Simulation summary

## SnGeSi2O8 in Immm, no. 71
HSE06@PBE results
computed band gap: 4.4 eV

## Mg3CdZn4O8 in Pm, no. 6, +3% (001) biaxial strain
DFT (PBE) results
computed band gap: 1.3 eV

## HfNbN2 in P2/m, no. 10
r2SCAN meta-GGA results
computed band gap: 0.0 eV

## TiZr2O6 in P-3m1, no. 164
r2SCAN meta-GGA results
computed band gap: 2.3 eV

## Li2ZrN2 in P-3m1, no. 164, ε_[11-20] = +3%, uniaxial
GW (G0W0 from PBE) results
computed band gap: 2.6 eV

## PbNbO3 in Pm-3m, no. 221, cell parameters taken from CaNbO3
DFT (PBE) results
computed band gap: 0.0 eV

## tetragonal rutile SnO2, +1% (001) biaxial strain
HSEsol results
computed band gap: 2.2 eV
experimental value: SnO2 (P42/mnm): band gap = 3.5 eV (n-type electrode)

## ordered Ta0.25Nb0.75P in Pmmm, no. 47
rSCAN results
computed band gap: 0.0 eV

## GaAlO3 in Cm, no. 8
DFT-LDA results
computed band gap: 2.7 eV
experimental value: GaAlO3 (alloy, R-3c): band gap = 6.45 eV (film, XPS energy-loss onset)

## MnFe2PtB2 in Cmm2, no. 35
DFT (PBE) results
computed band gap: 0.0 eV

## PbZrO3 in Amm2, no. 38, biaxially strained by +2.4% in the (001) plane, cell otherwise fixed
HSEsol results
computed band gap: 3.6 eV

## ZnSnO2 in I4mm, no. 107
HSE06@PBE results
computed band gap: 2.1 eV

## YCd3 in Fm-3m, at 3 GPa
optB88-vdW results
computed band gap: 0.0 eV

## In3Ga2AlN6 in Cm, no. 8, P = 12 GPa
GLLB-SC results
computed band gap: 1.8 eV

## Co3NiB2 in Fmm2, no. 42, ε_[010] = +0.75%, uniaxial
DFT (PBE) results
computed band gap: 0.0 eV

## TiC in P3m1, no. 156
HSE06 hybrid DFT results
remark: doubtful: the gap is so narrow that the bands may be crossed or inverted
computed band gap: 0.1 eV

## LaYAl2S6 in R32, no. 155
HSE06@PBE results
computed band gap: 2.4 eV

## Al4PAs2Sb in Pmm2
GW (G0W0 from PBE) results
computed band gap: 1.3 eV

## Cd3Se2Te in P3m1, no. 156, +3% (0001) biaxial strain
B3LYP results
computed band gap: 1.2 eV

## Ti2NbTa2C5 in Imm2, no. 44
LAK results
computed band gap: 0.0 eV

## Mn2Ir4HgGe in R-3m, no. 166, +3% (0001) biaxial strain
r2SCAN meta-GGA results
computed band gap: 0.0 eV

## Y2PbSnO6 in R-3, no. 148, cell parameters taken from La2PbSnO6
LAK results
computed band gap: 3.3 eV

## Ga2AlSb3 in Imm2, no. 44
HSE06 hybrid DFT results
computed band gap: 1.3 eV

## CaMn4O8 in R-3m, no. 166
PW91 results
computed band gap: 0.0 eV